Calculated properties

With DFT (PBEsol), we obtain for Cs2BaZn2Se4 (C2/m) a Θ_D (elastic) of 166.6 K.
With DFT (r2SCAN), we obtain for K2ScH5 (P4/mmm) a Θ_D (elastic) of 321.8 K.
With DFT (PBEsol), we obtain for vanadium dioxide (Fm-3m) a Θ_D (elastic) of 755.2 K. Experiment gives VO2 (phase not stated) a Debye temperature of 700 K (powder, calorimetric, insulating phase, evaluated at 150 K).
Calculations on tin diselenide (Pbca) with DFT (PBEsol) yield a Θ_D (elastic) of 87.55 K. Experimentally, SnSe2 (1T, CdI2-type, P-3m1) has a Debye temperature of 180 K (powder, calorimetric, low-temperature heat capacity).
Calculations on IrCu (I41/amd) with DFT (PBEsol) yield a Θ_D (elastic) of 340.9 K.
With DFT (PBEsol), we obtain for YSO (Cm) a Θ_D (elastic) of 360.3 K.
Calculations on TiLi (P4/nmm) with DFT (PBEsol) yield a Θ_D (elastic) of 322.6 K.
With DFT (r2SCAN), we obtain for La4In5Se13 (Pbam) a Θ_D (elastic) of 221.7 K.
With DFT (r2SCAN), we obtain for ordered Mg0.5Hg0.5S0.75Se0.25 (Cmm2) a Θ_D (elastic) of 203.7 K.
With SG4, we obtain for LiHg2TlS4 (I-42m) a Θ_D (elastic) of 170.8 K.
Calculations on Li2TlAsS4 (I-42m) with DFT (PBEsol) yield a Θ_D (elastic) of 224.3 K.
With DFT-LDA, we obtain for MoRuCoAl (Pmmm) a Θ_D (elastic) of 416.9 K.
With PET-MAD-S 1.6 (machine-learned potential), we obtain for Ga5AlP2As4 (Pmm2) a Θ_D (elastic) of 357.8 K.
Calculations on Al6Si5 (R-3c) (at the lattice parameters of Al6Ge5) with DFT (r2SCAN) yield a Θ_D (elastic) of 565.3 K.
Calculations on CsLaIn2Cl6 (R3) with DFT (PBEsol) yield a Θ_D (elastic) of 78.72 K.
With DFT (PBEsol), we obtain for ordered GaP0.4As0.2Sb0.4 (I-4m2) a Θ_D (elastic) of 320.2 K.
With DFT (PBEsol), we obtain for Cs2KHS2O8 (C2/m) a Θ_D (elastic) of 209.9 K.
With PET-OMAD-S (machine-learned potential), we obtain for ordered In0.8Al0.2P0.2As0.8 (Imm2) a Θ_D (elastic) of 255.9 K.
Calculations on sodium nickel fluoride (Pm-3m) with SevenNet-0 (machine-learned potential) yield a Θ_D (elastic) of 420.9 K.
Calculations on Hf3Si5Ge (C2) (at the lattice parameters of Ti3Si5Ge) with DFT (r2SCAN) yield a Θ_D (elastic) of 527.4 K.
Calculations on Al2B4PAs5 (Cm) with SevenNet-l3i5 (machine-learned potential) yield a Θ_D (elastic) of 434.0 K.
With DFT (r2SCAN), we obtain for ordered Mg0.25Cd0.5Zn0.25Te (P-42m) a Θ_D (elastic) of 184.3 K.
Calculations on Mo3Pt4Co (Cmm2) with DFT (r2SCAN) yield a Θ_D (elastic) of 340.9 K.
Calculations on KIn3I4 (Cmmm) with DFT (r2SCAN) yield a Θ_D (elastic) of 111.2 K.
Calculations on PtRu (R-3m) with DFT (PBEsol) yield a Θ_D (elastic) of 418.4 K.
With HISS, we obtain for VB4 (Immm) a Θ_D (elastic) of 1319 K.
Calculations on kesterite Cu2ZnSiS4 (I-4) with DFT (r2SCAN) yield a Θ_D (elastic) of 394.0 K.
Calculations on Ba3Ag2Bi4 (C2/m) with DFT (r2SCAN) yield a Θ_D (elastic) of 137.4 K.
Calculations on GaAl4PAs4 (Imm2) (on the lattice of InAl4PAs4) with DFT (PBEsol) yield a Θ_D (elastic) of 385.9 K.
Calculations on ordered Zr2.5Ti0.5GaC (Amm2) with DFT (r2SCAN) yield a Θ_D (elastic) of 485.6 K.
With DFT (PBEsol), we obtain for CuTi (Pm-3m) (at the lattice parameters of CuHf) a Θ_D (elastic) of 315.4 K. In experiments on unstrained Cu0.5Ti0.5 (alloy, amorphous), the Debye temperature is 326 K (calorimetric, melt-spun ribbon, from low-temperature T^3 term, pulse calorimetry).
Calculations on ordered Mg0.25Hg0.5Zn0.25Te (P-4m2) with DFT (PBEsol) yield a Θ_D (elastic) of 159.4 K.